DFT results

TaSe2, 2D sheet, -2% uniaxial strain in its plane, at right angles to a shortest lattice vector | GGA-PBEsol | work function 5.41 eV
hexagonal InScAsI (P-6m2), at 2 GPa | rev-vdW-DF2 | relative change in volume ΔV/V_0 -9.751 %
monoclinic Ag2SnHfO4 (Cm) | vdW-DF-cx | cell volume per atom 13.3 Å³ per atom
cubic LiCl (Pm-3m) | PET-OMAD-S (machine-learned potential) | cell volume per atom 16.8 Å³ per atom [measured: LiCl (Fm-3m): volume = 17.00 Å³/atom (diffraction)]
α-Ga2O3, -3% biaxial strain in the (0001) plane | optB88-vdW | electron band mass 0.25 m_0 [measured: Ga2O3 (alpha (corundum, rhombohedral), R-3c): electron mass = 0.297 m_e (film, in the basal plane, infrared ellipsometry)]
rhombohedral ordered Sn0.2Si0.8C (R3m), +1% biaxial strain in the (0001) plane | GGA-PBE | theoretical energy gap 1.19 eV
Eu2Au6Al3 (R-3c) | PBE+U | total magnetic moment per atom 0.00 μB/atom
rhombohedral In2O3, +1% biaxial strain in the (0001) plane | GGA-PBE | cell volume per atom 13.4 Å³ per atom [measured: unstrained In2O3 (R-3c): volume = 12.61 Å³/atom (diffraction)]